Compound & Symmetry & Case & experiment & Method & Remark & Result \\
\hline
Pb$_2$TiBaO$_6$ & P4mm & - & - & optPBE-vdW & - & formation energy -2.22 eV per atom \\
CO$_2$ (carbon dioxide) & P2$_1$/c & - & CO2 (Pa-3): volume = 14.82 Å³/atom (150 K, diffraction) & PET-OMAD-S (machine-learned potential) & - & volume 7.5 Å³ per atom \\
Ga$_3$Rh$_4$Zr & R$\bar{3}$m & - & - & PBEsol & - & calculated band gap 0.00 eV \\
C$_{10}$H$_{12}$N$_2$O$_8$S$_2$ & P$\bar{1}$ & at p = 0.5 GPa & - & PET-OMAD-S+D3(BJ) (machine-learned potential) & - & lowest optical phonon at the zone centre (negative if imaginary) 13.06 cm⁻¹ \\
AlTi$_2$C MAX phase & P6$_3$/mmc & -1% [0001] uniaxial strain & - & PBEsol & - & density of states within about 0.2 eV of the Fermi level 0.328 states/eV per atom; energy relative to the unstrained cell 1.121 meV/atom; uniaxial stress, positive in tension -2.693 GPa \\
ordered Ta$_{0.5}$Nb$_{0.5}$Co$_2$Al & P4/mmm & - & - & WC & doubtful: it includes the strain energy of another functional's geometry & formation energy -0.47 eV per atom \\
Pb2CdSnTe4 & R3m & -0.5% uniaxial strain along [0001] & - & TPSS & - & calculated smallest direct gap 0.641 eV \\
TiZnCd2 & P4/mmm & on the lattice of TiZnIn2 & - & HSE03 & - & magnetic moment 0.51 μB per atom \\